First-principles data

Sc3InGa2N6 (Amm2) | r²SCAN | V/N 11 Å^3/atom
MgZrPt4Ga2 (Amm2, No. 38), +3% equibiaxial strain in (001) | GGA-PBEsol | calculated Eg 0.0 eV
Cu2HgSnS4 (I-42m, No. 121), ε_biax = -3% in the (001) plane, all other strains zero | r²SCAN | nearest-neighbor distance averaged over all atoms 2.307 Å | minimum first-shell distance around Sn 2.408 Å | first-shell Sn bond distance (max.) 2.408 Å
CH4N2O (P2_12_12, No. 18), under 2 GPa | r2SCAN+D3(BJ) | conduction-band effective mass 1.60 m0
Zr4Ru2NiGa (R-3m, No. 166), uniaxially strained by -0.8% along [0001] | PET-MAD-S 1.6 (machine-learned potential) | V/N 17 Å^3/atom
Ca3Ag2Zn2P4 (P-3m1) | HSEsol | calculated Eg 0.0 eV
SnGe (C2/m), -1.6% biaxial strain in the (001) plane | GGA-PBEsol | V/N 28 Å^3/atom
GeBiSbTe4, 2D slab, strained +1.2% along both in-plane axes | GGA-PBEsol | calculated direct gap Eg,dir 0.518 eV
CdGeSe (P3m1) | HSE (remark: doubtful: it includes the strain energy of another functional's geometry) | formation energy from the elements 0.0 eV per atom
NaCa4Ta3O12 (Im-3m, No. 229) | r²SCAN (remark: doubtful) | harmonic mean of the directional hole effective masses 2.964 m0
Mn3Pd (Imm2, No. 44) | WC | DOS within ~0.2 eV of EF 1.349 states/eV per atom | mean magnitude of the group velocity on the Fermi surface 2.506 10⁵ m/s
Ba2TaO4 (I4/mmm), +1.6% uniaxial strain along [001], other dimensions held | r²SCAN | nearest-neighbor distance averaged over all atoms 2.243 Å | minimum first-shell distance around Ta 2.031 Å | first-shell Ta bond distance (max.) 2.048 Å
ZnAl2SnN4 (P1, No. 1) | r²SCAN | V/N 12 Å^3/atom
Nb5W2 (R-3m, No. 166), fixed V5W2 cell | r²SCAN | single-crystal elastic constant C33 626.4 GPa | single-crystal elastic constant C44 136.0 GPa | Poisson's ratio (Voigt–Reuss–Hill average) 0.380 | speed of sound (longitudinal, polycrystalline) 6.502 km s⁻¹ | transverse wave speed cT in a polycrystalline solid 2.858 km s⁻¹ | Debye temperature derived from elastic moduli 398.8 K
Pt3S2Te2Se2, sheet, +1% biaxial strain in its plane | GGA-PBEsol | E_strain 1.974 meV atom⁻¹ | average in-plane stress σ2D (+ tensile, − compressive) 0.907 N/m
HgSnSeTe (P4/mmm) | vdW-DF3-opt2 (remark: doubtful: it includes the strain energy of another functional's geometry) | formation energy from the elements -0.2 eV per atom
chalcopyrite magnesium germanium diphosphide, under 6 GPa | DD-RSH-CAM | calculated direct gap Eg,dir 1.870 eV; vs lab value: MgGeP2 (sphalerite, F-43m) at ambient pressure: band gap = 2.0 eV
Sn2TiO4 (P4_2/mbc, No. 135), uniaxially strained by -1.5% along [110] | r²SCAN | cell parameter a 8.492 Å | c-axis length 5.948 Å | density 5.409 g/cm3 | nearest-neighbor distance averaged over all atoms 2.011 Å | minimum first-shell distance around Ti 1.961 Å | first-shell Ti bond distance (max.) 1.989 Å; vs lab value: unstrained Sn2TiO4 (P42/mbc): a = 8.492, c = 5.923 Å (X-ray diffraction)
Pb3SnSe4 (Cmmm) | SCAN (remark: doubtful: the gap is so narrow that the bands may be crossed or inverted) | calculated Eg 0.1 eV
CrRu2ZnCd (Pmmn), on the lattice of CrRu2ZnGa | r²SCAN | magnetic moment 0.2 μB/atom
Li2SnI4 (P1, No. 1), P1 configuration, 62% heteroatomic pairs | r²SCAN (remark: doubtful: it includes the strain energy of another functional's geometry) | energy per atom referenced to the C2/m atomic arrangement -2.780 meV atom⁻¹
BaSr2FeO5 (Immm, No. 71), FM ordering | WC (remark: doubtful: it includes the strain energy of another functional's geometry) | formation energy from the elements -2.6 eV per atom
Ba2CdSe2F2 (P-4m2, No. 115) | mBJ | conduction-band effective mass 0.43 m0
C4H12Cl2CoN20 (P4nc, No. 104), under 4 GPa | HSE (remark: doubtful) | conduction-band effective mass 2.97 m0